Calculated properties

chalcopyrite ZnSnP2 in I-42d, +1% biaxial strain in the (001) plane by DFT (PBEsol) -> a-axis length 5.680 Å, c-axis length 11.17 Å, D<sub>calc</sub> 4.535 g/cc, mean nearest-neighbor separation 2.410 Å, shortest bond length from Sn to its first coordination sphere 2.524 Å, distance from Sn to its farthest first-shell neighbor 2.524 Å; vs observed: unstrained ZnSnP2 (I-42d): a = 5.65, c = 11.3 Å; unstrained ZnSnP2 (chalcopyrite, I-42d): density 4.52 g/cm³ (298 K, X-ray)